[PET-OMat-S (machine-learned potential)] TaMoN2 (P-6m2) (remark: without LO-TO splitting): highest zone-center phonon = 603 cm-1
[PBEsol] SrCl2 (strontium dichloride) (Pnnm) (remark: without LO-TO splitting): highest zone-center phonon = 230 cm-1
[PET-MAD-S 1.6 (machine-learned potential)] beta-Sn (I41/amd), at 1.5 GPa (remark: without LO-TO splitting): highest zone-center phonon = 124 cm-1 [observed: Sn (β-Sn, I41/amd): highest zone-centre phonon 126.6 cm⁻¹ (Γ5 mode, zero-pressure value of fit to pressure data, Raman spectroscopy)]
[PBEsol] ε-hafnium(II) hydride (I4/mmm) (remark: without LO-TO splitting): highest zone-center phonon = 1383 cm-1
[PBEsol] breithauptite (nickel monoantimonide) (P63/mmc) (remark: without LO-TO splitting): highest zone-center phonon = 264 cm-1
[PBEsol] Ga2AlAs3 (I-4m2), +2.25% uniaxial strain along [100] (remark: without LO-TO splitting): highest zone-center phonon = 365 cm-1
[PBEsol] wurtzite zinc(II) sulfide (P63mc), -1% [0001] uniaxial strain (remark: without LO-TO splitting): highest zone-center phonon = 342 cm-1 [observed: unstrained ZnS (F-43m): highest zone-centre phonon 276.9 cm⁻¹ (inelastic neutron scattering at room temperature)]
[AM05] CsCl-type AuY (remark: without LO-TO splitting): highest zone-center phonon = 105 cm-1